Calculated properties

With r2SCAN+U, we obtain for Hf2TiO5 (Cmcm) (no spin) a formation enthalpy of -3.36 eV/atom. Calculations on BeBi$_2$Sn (P3m1, trigonal) with r2SCAN+rVV10 yield a formation enthalpy of 0.10 eV/atom. Calculations on Ag$_3$Cl$_6$Ru (C2, monoclinic) with r2SCAN+rVV10 yield a formation enthalpy of -0.71 eV/atom. Calculations on Bi$_3$Cs$_6$Ga (P2$_1$/m, monoclinic) with r2SCAN+rVV10 yield a formation enthalpy of -0.56 eV/atom. Calculations on B$_3$BaIr$_5$ (Fmmm, orthorhombic) with r²SCAN yield a formation enthalpy of -0.39 eV/atom. Calculations on CoNi$_9$Y$_2$ (Pmma, orthorhombic) with r²SCAN yield a formation enthalpy of -0.27 eV/atom. Calculations on In$_8$P$_6$S$_3$ (Imm2, orthorhombic) with r2SCAN+rVV10 yield a formation enthalpy of -0.44 eV/atom. Calculations on BiNNi$_3$ (I$\bar{4}$m2, tetragonal) with r2SCAN+rVV10 yield a formation enthalpy of 0.18 eV/atom. With r2SCAN+rVV10, we obtain for Te$_4$WZr (P$\bar{1}$, triclinic) a formation enthalpy of -0.58 eV/atom. Calculations on C$_3$Ti$_2$W$_2$ (R$\bar{3}$m, rhombohedral) with r²SCAN yield a formation enthalpy of -0.64 eV/atom. Calculations on IrCu2Ag (P4/mmm) with r²SCAN yield a formation enthalpy of 0.17 eV/atom. Calculations on FeRhO2(SO4) (Fddd) with r2SCAN+U+rVV10 yield a formation enthalpy of -1.28 eV/atom. Calculations on La$_2$Mg$_3$N$_4$ (P2$_1$/m, monoclinic) with r²SCAN yield a formation enthalpy of -1.18 eV/atom. Calculations on Bi$_2$PoSTe (P2$_1$/m, monoclinic) with r2SCAN+D4 yield a formation enthalpy of -0.31 eV/atom. Calculations on AlO$_5$W (Pc, monoclinic) with r2SCAN+rVV10 yield a formation enthalpy of -2.47 eV/atom. Calculations on K4UO2(CO3)3 (C2/c) with HSE06 yield a formation enthalpy of -2.17 eV/atom. With r2SCAN+rVV10, we obtain for HfMoO5 (P4/nmm) a formation enthalpy of -2.57 eV/atom. Calculations on FeNi$_2$Si$_3$ (Pnma, orthorhombic) with r²SCAN yield a formation enthalpy of -0.38 eV/atom. With r2SCAN+U+rVV10, we obtain for BiO$_3$Ti (Ima2, orthorhombic) a formation enthalpy of -2.41 eV/atom. In the lab, Cu2O5S (C2/m) shows a formation enthalpy of -917 kJ/mol (powder, 298.15 K, HCl solution calorimetry). With HSE06, we obtain for Cu$_2$O$_5$S (C2/c, monoclinic) a formation enthalpy of -1.04 eV/atom. Calculations on BaBiCuF$_7$ (P2$_1$/c, monoclinic) with r²SCAN yield a formation enthalpy of -2.83 eV/atom. Calculations on Y3CuO5 (P21/m) with r2SCAN+rVV10 yield a formation enthalpy of -3.32 eV/atom. In the lab, Ag2O4S (Fddd) shows a formation enthalpy of -716 kJ/mol (298.15 K, evaluated thermochemical table). With r2SCAN+rVV10, we obtain for orthorhombic Ag$_2$O$_4$S a formation enthalpy of -1.01 eV/atom. Calculations on Br$_2$Fe$_2$S (Fmm2, orthorhombic) with r²SCAN yield a formation enthalpy of -0.63 eV/atom.